MoWS2Te2 (P3m1), arsenic-for-sulfur substitution (As_S) (next to 3 W), 12.5% As; rVV10; calculated gap between filled and empty levels 0.000 eV
Ge5SiN8 (F-43m), neutral nitrogen vacancy (V_N) (next to 3 Ge and 1 Si), 28-atom cell, from the pure elements; PBE+D3(BJ) (remark: doubtful: it includes the strain energy of another functional's geometry); defect formation energy 3.33 eV
Zn2HgMgS4 (P3m1); DFT-HSE06; calculated widest gap near the Fermi level 1.972 eV; calculated gap between filled and empty levels 1.972 eV
SnCuO2 (P4/nmm), (100) facet, 3.8 Å film; DFT-PBE; calculated band gap 0.00 eV
SnGeSeTe (Cm); DFT-PBEsol; volume 26.4 Å³/atom
In (I4/mmm), (001) surface, 9.0 Å film; DFT (LDA) (remark: doubtful: it includes the strain energy of another functional's geometry); surface energy 0.57 J/m2; vs observed: In (I4/mmm): mean surface energy = 0.63 J/m² (generally measured just below melting point)
SnAgNa2 (P6_3/mmc); WC; density of states within about 0.2 eV of the Fermi level 0.568 states/eV per atom
ZnMgO2 (P-4m2); DFT-r2SCAN; volume 11.8 Å³/atom
In2SeS (P3m1), nanosheet, 4 layers; revPBE+D3(BJ) (remark: doubtful); electron affinity 4.49 eV
Mo3NbS8 (Imm2); optB86b-vdW (remark: doubtful); density of states within about 0.4 eV of the Fermi level 0.242 states/eV per atom
Ni2Co3Si10 (P-1), manganese-for-nickel substitution (Mn_Ni), 1 in 4; DFT-r2SCAN (remark: doubtful); substitution energy 1.77 eV
SnSi3CGe3 (Cm); PET-OMAD-S (machine-learned potential); lowest optical phonon at the zone centre (negative if imaginary) 81.75 cm⁻¹
Ga2AlAs2Sb (I-4m2), (100) surface, 8.4 Å film; PBE+D3(BJ); electron affinity 3.98 eV
gallium antimonide, (110) thin film, about 11 Å thick, with P for the outermost Sb; DFT-PBE; electron affinity 4.59 eV
SnVSeS3, nanosheet; DFT-PBEsol; mean distance to the nearest neighbour 2.394 Å; height between the outermost atoms 2.887 Å; lattice constant a 3.442 Å; lattice constant b 6.331 Å; mean distance from Se to its 3 nearest neighbours 2.603 Å; mean distance from S to its 3 nearest neighbours 2.473 Å
graphite (C) (P63/mmc), sheet, 5 layers; DFT (LDA) (remark: doubtful); work function 4.45 eV; vs observed: C (graphene, P63/mmc): work function = 4.6 eV (monolayer)
Zn2CdMgS4 (P3m1), neutral zinc vacancy (V_Zn) (site 1 of 2), 32-atom cell; DFT-PBE; mean outward shift of the defect site's first shell of neighbours 0.093 Å; largest shift of a host atom 0.147 Å
MoTaTi2Si4 (Pmm2); DFT-PBEsol; density of states within about 0.4 eV of the Fermi level 0.497 states/eV per atom
NbTaLi2O6 (Amm2); DFT-PBE; lattice constant a 5.674 Å; lattice constant b 6.634 Å; lattice constant c 7.631 Å
Al8CaBa (Cmmm), potassium-for-barium substitution (K_Ba), 1 in 4; DFT-PBE; density of states within about 0.4 eV of the Fermi level 0.285 states/eV per atom
MoWSe3Te (P3m1); DFT-HSE06; calculated widest gap near the Fermi level 1.177 eV; calculated gap between filled and empty levels 1.177 eV
Ni2PdPtGe4 (Pm); MACE-MPA-0 (machine-learned potential); bulk modulus 122 GPa
nisbite (nickel diantimonide), (010) facet, 9.6 Å film; DFT-PBE; surface energy 0.73 J/m2
GaInS3 (Cm); HSE06@PBE; calculated smallest direct gap 1.995 eV; vs observed: GaInS3 (P61): band gap = 2.73 eV (imaging spectroscopic ellipsometry)
MgMn4O6 (P-1), neutral O vacancy (site 3 of 3), 33-atom cell; DFT-PBEsol; mean outward shift of the defect site's first shell of neighbours -0.010 Å; largest shift of a host atom 0.217 Å
NbTaY2O8 (C2), neutral yttrium vacancy (V_Y) (site 1 of 2), 24-atom cell; DFT-r2SCAN; net spin moment of the cell 3.001 μB; largest spin moment on one atom 0.576 μB
niobium arsenide (I4_1md); MACE-MPA-0 (machine-learned potential); volume 17.5 Å³/atom; vs observed: volume = 17.39 Å³/atom (diffraction)
InSc2YN4 (I-4m2), (100) facet, 4.6 Å film; DFT-PBEsol; electron affinity 2.63 eV
Ga4AlP2As3 (R3m), (11-20) surface, 7.8 Å film; AM05; calculated band gap 1.02 eV
Ta2O5 (Cmmm), (010) surface, 19.7 Å film; DFT-r2SCAN; ionization energy 5.87 eV
AlGa2As3 (Imm2), (100) facet, 10.0 Å film; r2SCAN+D3(BJ)-ATM; ionization energy 5.31 eV
InGaAl2AsSb3 (Pm); DFT-PBE (remark: doubtful: it includes the strain energy of another functional's geometry); energy of mixing from Ga2Al2AsSb3 and In2Al2AsSb3 in the Pm structure 6.764 meV/atom